LiLa2ReO6 (P21/c): calculated and measured properties

### Curie-Weiss temperature
| source | value | notes |
|---|---|---|
| lab | -204 K | - |
| r2SCAN | 0.27 K | calculated |